Computed values

Crystal	Space group	Case	Theory	Remark	Result	experimental value
rhombohedral Pd3Te8	R-3	at a pressure of 4 GPa	DFT-r2SCAN	-	length of lattice vector a 9.312 angstrom; length of lattice vector c 10.66 angstrom; mass density 8.337 g cm⁻³; mean distance to the closest neighbouring atom 2.665 angstrom; minimum first-shell distance around Te 2.654 angstrom; longest Te bond length in the first coordination shell 3.126 angstrom	-
C4H12Si	Pnma	at 8 GPa	HSE06+D3	-	length of lattice vector a 11.53 angstrom; b-axis lattice constant 6.902 angstrom; length of lattice vector c 5.571 angstrom; mass density 1.322 g cm⁻³; mean distance to the closest neighbouring atom 1.127 angstrom; minimum first-shell distance around C 1.081 angstrom	C4H12Si (Pnma): a = 13.131, b = 8.198, c = 6.329 Å (single crystal, 100 K, single-crystal X-ray diffraction, on the paper's own axes)
monoclinic Cs2ZnSnTeSe3	Cm	-	DFT-HSE06	-	length of lattice vector a 7.077 angstrom; b-axis lattice constant 12.83 angstrom; length of lattice vector c 7.083 angstrom; mass density 4.833 g cm⁻³; mean distance to the closest neighbouring atom 2.820 angstrom; angle between the a and c axes of the conventional cell 119.5 deg	-
rhombohedral As4Te3	R-3m	-	DFT-r2SCAN	-	length of lattice vector a 3.995 angstrom; length of lattice vector c 40.38 angstrom; mass density 6.092 g cm⁻³; mean distance to the closest neighbouring atom 2.779 angstrom; minimum first-shell distance around Te 2.813 angstrom; longest Te bond length in the first coordination shell 2.979 angstrom	-
Hg8S6TeSe	Pm	-	DFT-r2SCAN	-	length of lattice vector a 6.998 angstrom; b-axis lattice constant 8.537 angstrom; length of lattice vector c 7.411 angstrom; mass density 7.514 g cm⁻³; mean distance to the closest neighbouring atom 2.592 angstrom; angle between the a and c axes of the conventional cell 90.08 deg	-
triclinic C6H12S2	P-1	at a pressure of 1 GPa	HSE06+D3	-	length of lattice vector a 4.410 angstrom; b-axis lattice constant 9.091 angstrom; length of lattice vector c 10.11 angstrom; mass density 1.324 g cm⁻³; mean distance to the closest neighbouring atom 1.169 angstrom; minimum first-shell distance around S 1.634 angstrom	-
cubic CrMn2Co	Fm-3m	-	DFT-PBEsol	doubtful	length of lattice vector a 5.632 angstrom; mass density 8.210 g cm⁻³; mean distance to the closest neighbouring atom 2.439 angstrom; minimum first-shell distance around Mn 2.439 angstrom; longest Mn bond length in the first coordination shell 2.439 angstrom	-
CrPd9Ag2	P4/mmm	no spin	DFT-r2SCAN	-	length of lattice vector a 3.915 angstrom; length of lattice vector c 11.76 angstrom; mass density 11.29 g cm⁻³; mean distance to the closest neighbouring atom 2.719 angstrom	-